First-principles data

At the rev-vdW-DF2 level, PbMoS2Se2 (Cm) shows an avg. NN distance at the Pb site (6 neighbors) of 2.959 Å.
At the EAM (force field) level, CoPtCu (P3m1, no. 156) shows an atomic volume of 12.4 Å^3/atom.
Measurements on SiO2 (P3221) find a volume of 12.56 Å³/atom (diffraction). At the PBE+D3(BJ) level, α-quartz SiO<sub>2</sub> (P3<sub>2</sub>21, no. 154) shows an atomic volume of 12.7 Å^3/atom.
At the MACE-MPA-0 (machine-learned potential) level, Mo2CoNiP2 (P-62m) (-1% biaxial strain in the (0001) plane) shows an E(ε) − E(0) of 2.514 meV/atom and an average in-plane normal stress (+ tensile, − compressive) of -3.414 GPa.
Experimentally, HgS (P3221) has a C44 of 21.4 GPa (α (cinnabar), single crystal, constant electric field), a longitudinal speed of sound of 2.4 km/s (cinnabar) and a transverse speed of sound of 1.27 km/s (cinnabar). Experimentally, HgS (phase not stated) has a Debye temperature of 152 K (calorimetric, extrapolated to 0 K). According to PET-OMat-S (machine-learned potential), cinnabar (HgS) (P3221) has a C<sub>44</sub> of 9.44 GPa, a Poisson's ratio ν<sub>H</sub> in the Hill approximation of 0.163, a longitudinal sound velocity v<sub>l</sub> (polycrystalline) of 1.611 km/s, a transverse elastic wave velocity in the polycrystal of 1.022 km/s and a Debye temperature from elastic wave velocities of 110.5 K.
According to DFT (PBEsol), PtHgSi (F-43m, no. 216) has a density of electronic states g(E) within roughly 0.2 eV on either side of the Fermi level of 0.482 states/eV per atom and a mean Fermi velocity ⟨v<sub>F</sub>⟩ of 8.393 10⁵ m/s.
At the PET-OMAD-S (machine-learned potential) level, ScAlIn2O6 (R3) (-3% uniaxial strain along [0001]) shows an atomic volume of 11.1 Å^3/atom.
According to DFT (PBEsol), an atomically thin sheet of MnSb<sub>2</sub>F<sub>12</sub> (+1.5% uniaxial strain in its plane, at right angles to a shortest lattice vector, other dimensions held) has a magnetic moment of 0.33 μB per atom.
At the PET-OMat-S (machine-learned potential) level, ordered PdNiSi<sub>0.5</sub>Ge<sub>1.5</sub> (Pm, no. 6) shows an atomic volume of 14.8 Å^3/atom.
At the DFT (PBEsol) level, PbHg<sub>2</sub>Zn<sub>2</sub>S<sub>5</sub> (Imm2, no. 44) shows an E<sub>form</sub> of -0.50 eV per atom.
According to MACE-MPA-0 (machine-learned potential), PbSi2C3 (P3m1) has a modulus of rigidity (Hill average) of 89.32 GPa, an aggregate Young's modulus Y (VRH) of 232.1 GPa, a C<sub>11</sub> of 322.2 GPa, a C<sub>12</sub> of 90.84 GPa, a C<sub>13</sub> of 133.7 GPa and a C<sub>33</sub> of 393.5 GPa.
According to EAM (force field), Cu3Au-type AuAg<sub>3</sub> has a bulk modulus B<sub>0</sub> of 113 GPa.
At the r2SCAN meta-GGA level, Nb2MoSi6 (C222) (-0.75% biaxial strain in the (001) plane) shows a density of electronic states g(E) within roughly 0.2 eV on either side of the Fermi level of 0.314 states/eV per atom, an E(ε) − E(0) of 2.199 meV/atom and an average in-plane normal stress (+ tensile, − compressive) of -3.082 GPa.
According to DFT (PBEsol), ordered Mg<sub>0.875</sub>Zn<sub>0.125</sub>Se (Cmmm, no. 65) has a modulus of rigidity (Hill average) of 43.13 GPa, an aggregate Young's modulus Y (VRH) of 106.6 GPa, a Poisson's ratio ν<sub>H</sub> in the Hill approximation of 0.235, a longitudinal sound velocity v<sub>l</sub> (polycrystalline) of 5.262 km/s and a transverse elastic wave velocity in the polycrystal of 3.096 km/s.
At the SCAN level, a sheet of Mo2S3Se (+1% biaxial strain in its plane) (remark: doubtful) shows an EA of 4.66 eV.
According to r2SCAN meta-GGA, Ba<sub>2</sub>RuNbO<sub>6</sub> (P4/mmm, no. 123) has a magnetic moment of 0.12 μB per atom.
According to DFT (PBE), CoNi<sub>3</sub>W<sub>8</sub> (Pm-3m, no. 221) has an atomic volume of 15.9 Å^3/atom.
According to DFT (PBE), InGa<sub>2</sub>Sb<sub>3</sub> (Imm2, no. 44) has an atomic volume of 32.1 Å^3/atom.
At the LAK level, Hf<sub>4</sub>WN<sub>5</sub> (I4/mmm, no. 139) shows a computed band gap E<sub>g</sub> of 0.00 eV.
Measurements on unstrained InCl (Cmcm) find a density of 4.18 g/cm³ (red form). At the DFT (PBEsol) level, InCl (Cmcm, no. 63) (+2.4% uniaxial strain along [010]) shows an a-axis length of 4.228 Å, a lattice parameter b of 12.18 Å, a unit-cell edge length c of 4.329 Å, a ρ<sub>calc</sub> of 4.479 g/cm³, an average nearest-neighbor distance of 2.848 Å and a smallest first-neighbour distance of indium of 2.848 Å.
Experiment gives GeO2 (rutile, P42/mnm) at ambient pressure a band gap of 4.68 eV (10 K, optical absorption). At the TPSS level, rutile GeO2 (P42/mnm) (at 9 GPa) shows a computed band gap E<sub>g</sub> of 1.71 eV.
According to DFT (PBEsol), Co<sub>2</sub>ZrSi<sub>2</sub> (I4/mmm, no. 139) (+1.5% biaxial strain in the (001) plane) has an out-of-plane strain ε<sub>⊥</sub> for the (001) orientation of -1.168 %.
According to DFT (PBEsol), Te<sub>2</sub>MoO<sub>9</sub> (P-3m1, no. 164) (at 9 GPa) (remark: doubtful) has a hole effective mass (harmonic mean over directions) of 1.246 m0.
At the PET-OMat-S (machine-learned potential) level, SrBaTi2O6 (P4/mmm) (+1% biaxial strain in the (001) plane) shows an E(ε) − E(0) of 2.490 meV/atom and an average in-plane normal stress (+ tensile, − compressive) of 3.072 GPa.